{"formula": "SrMnO3", "sg": "Pnma", "measured": "SrMnO3 (P63/mmc): volume 11.64 Å³/atom (diffraction)", "xc": "r2SCAN meta-GGA", "volume [A^3/atom]": 13}
{"formula": "Pb2AlTaO6", "sg": "Fm-3m", "xc": "r2SCAN meta-GGA", "calculated min. direct gap [eV]": 3.21}
{"formula": "Be7O6S", "sg": "R3", "xc": "r²SCAN+rVV10", "formation energy per atom [eV per atom]": -2.6}
{"formula": "YScAl", "sg": "Pnma", "xc": "r2SCAN meta-GGA", "volumetric mass density [g/cm^3]": 3.71, "E_compound − E_competing phases [meV per atom]": 17, "cohesive energy [eV per atom]": 4.25, "electronic density of states at the Fermi level N(EF) [per eV per atom]": 0.88}
{"formula": "Li4Al2SbTe2I3", "sg": "P-4m2", "xc": "r²SCAN+rVV10", "bulk elastic modulus [GPa]": 26}
{"formula": "Ti2NbIn2N2", "sg": "R3m", "xc": "r2SCAN meta-GGA", "total magnetic moment per atom [μB per atom]": 0.0}
{"formula": "Ga2SiSe5", "sg": "C2221", "xc": "r²SCAN+rVV10", "volume [A^3/atom]": 25}
{"formula": "HgAlSiO4(OH)", "sg": "Pnma", "xc": "r2SCAN meta-GGA", "calculated min. direct gap [eV]": 2.62}
{"formula": "Zr5Cd4SnB8", "sg": "P3m1", "xc": "r2SCAN meta-GGA", "formation energy per atom [eV per atom]": -0.7}
{"formula": "SrRuO4", "sg": "I41/a", "xc": "r2SCAN meta-GGA", "volume [A^3/atom]": 15}
{"formula": "(SF6)(F2)", "sg": "C2/c", "xc": "r²SCAN+rVV10", "volumetric mass density [g/cm^3]": 2.72, "E_compound − E_competing phases [meV per atom]": 7, "cohesive energy [eV per atom]": 2.67}
{"formula": "tricalcium dinitride (Ca3N2)", "sg": "P-1", "measured": "Ca3N2 (β): density 2.64 g/cm³ (X-ray)", "xc": "DFT (PBEsol)", "volumetric mass density [g/cm^3]": 2.67, "E_compound − E_competing phases [meV per atom]": 76}
{"formula": "AuRe8Te8Se8Cl31", "sg": "P1", "xc": "HSE06+D3", "total magnetic moment per atom [μB per atom]": 0.0}
{"formula": "PbBi2O4", "sg": "Cmcm", "xc": "optB86b-vdW", "total magnetic moment per atom [μB per atom]": 0.0}
{"formula": "Lu6V5SiO24", "sg": "I-4m2", "xc": "r²SCAN+U", "volume [A^3/atom]": 13}
{"formula": "AgMg8Cd7Te16", "sg": "Pm", "case": "(100) surface", "xc": "r2SCAN meta-GGA", "γ_surf [J/m^2]": 0.3}
{"formula": "Pd6B", "sg": "Fddd", "xc": "r2SCAN meta-GGA", "total magnetic moment per atom [μB per atom]": 0.0}
{"formula": "Mg9Sb2AsN3", "sg": "P4/mmm", "xc": "derived from a search for surface states (r²SCAN+rVV10)", "remark": "may differ on a face or cut of like energy", "bulk bandgap retention at the surface with a semilocal functional [%]": 73}
{"formula": "NbSeF9", "sg": "R3", "xc": "r²SCAN+rVV10", "hole polaron level above the VBM [eV]": 4.54, "STH binding energy [eV]": 1.87}
{"formula": "MgPdUO6", "sg": "P312", "xc": "r2SCAN meta-GGA", "shear modulus [GPa]": 56, "Young's modulus of elasticity [GPa]": 147}
{"formula": "KSi8As3", "sg": "P21/m", "case": "(001) slab", "xc": "RPBE", "RPBE adsorption energy of H [eV]": 0.58}
{"formula": "Ta3Co10Ni2Ge", "sg": "Fmmm", "xc": "r2SCAN meta-GGA", "remark": "the magnetic order is undecided", "total magnetic moment per atom [μB per atom]": 0.4}
{"formula": "TaMoC", "sg": "P4/nmm", "xc": "r2SCAN meta-GGA", "formation energy per atom [eV per atom]": -0.5}
{"formula": "Ca3B2N4", "sg": "Pm-3m", "measured": "Ca3B2N4 (phase not stated): formation enthalpy -1062.1 kJ/mol (298 K, oxide melt solution calorimetry)", "xc": "r²SCAN+rVV10", "formation energy per atom [eV per atom]": -1.4}